Computed values

rutile-type IrO2, at 4.5 GPa; PBEsol; product of resistivity and electron mean free path along the c direction 15.31 10⁻¹⁶ Ω m²
CsCl-type MgRh; MS2; cell volume per atom 14.8 A^3/atom [measured: volume 14.88 Å³/atom (diffraction)]
zinc blende CdSe (F-43m), +1.6% biaxial strain in the (111) plane; PBEsol; cell volume per atom 28.7 A^3/atom [measured: unstrained CdSe (P63mc): volume 28.05 Å³/atom (diffraction)]
CdTe; PBE+D4; electron effective mass m* 0.06 m₀ [measured: electron mass 0.096 m_e]
BeTe (F-43m); PBEsol; cell volume per atom 22.1 A^3/atom
infinite-layer CaCuO2, +2% biaxial strain in the (100) plane, other dimensions held; PBE+D3(BJ); mean density of states in a window of roughly ±0.2 eV centred on EF 0.184 states/eV per atom; average Fermi velocity 6.493 10⁵ m/s; E_strain 6.310 meV/atom
tetragonal LiInO2; r2SCAN+rVV10; calculated Eg (direct) 3.206 eV
2H-SnS2 (P-3m1), +1% biaxial strain in the (0001) plane; GW (G₀W₀@PBE); calculated band gap 1.83 eV [measured: unstrained SnS2 (P-3m1): band gap 2.17 eV]
NaCl-type SnAs, +2% uniaxial strain along [001]; SevenNet-0 (machine-learned potential); E_strain 3.696 meV/atom; axial stress under uniaxial loading (tensile positive) 2.338 GPa
HfZrCN (P4/mmm); r2SCAN; mean density of states in a window of roughly ±0.2 eV centred on EF 0.223 states/eV per atom; average Fermi velocity 9.014 10⁵ m/s; polycrystalline shear modulus in the Voigt-Reuss-Hill approximation 194.8 GPa; modulus of elasticity (Hill average) 466.5 GPa; C11 509.0 GPa; C12 145.6 GPa
KCl; PET-OMAD-S (machine-learned potential); polycrystalline shear modulus in the Voigt-Reuss-Hill approximation 9.80 GPa; modulus of elasticity (Hill average) 24.87 GPa; C11 41.25 GPa; C12 6.20 GPa; C44 6.51 GPa; ν_VRH 0.268 [measured: shear modulus 9.47 GPa (rock salt, single crystal, 297 K, Hill average of single-crystal elastic constants, resonance), Young's modulus 25 GPa (cubic, 293 K, polycrystal average from single-crystal data), C11 40.9 GPa (single crystal, 298 K), C12 7.05 GPa (adiabatic), C44 6.27 GPa (sylvite, single crystal, 298 K), Poisson's ratio 0.27 (sylvite, isotropic polycrystal average)]
Ta2TiC3 (P-3m1); PBEsol; product of resistivity and electron mean free path along the c direction 8.584 10⁻¹⁶ Ω m²
NbP (I41md); PBEsol; polycrystalline shear modulus in the Voigt-Reuss-Hill approximation 117.1 GPa; modulus of elasticity (Hill average) 294.7 GPa; C11 350.2 GPa; C12 166.3 GPa; C13 133.8 GPa; C33 280.9 GPa [measured: C11 350 GPa (tetragonal non-centrosymmetric, single crystal, 77 K, ultrasound pulse-echo), C33 280 GPa (tetragonal, 1.8 K, ultrasound pulse-echo with density)]
B1 RbF; rSCAN (remark: doubtful); reciprocal of the direction-averaged inverse hole effective mass 2.880 m₀
GaBPSb (P3m1); RPBE; reciprocal of the direction-averaged inverse hole effective mass 0.212 m₀
A15 Nb3Sn; rev-vdW-DF2; mean density of states in a window of roughly ±0.4 eV centred on EF 1.220 states/eV per atom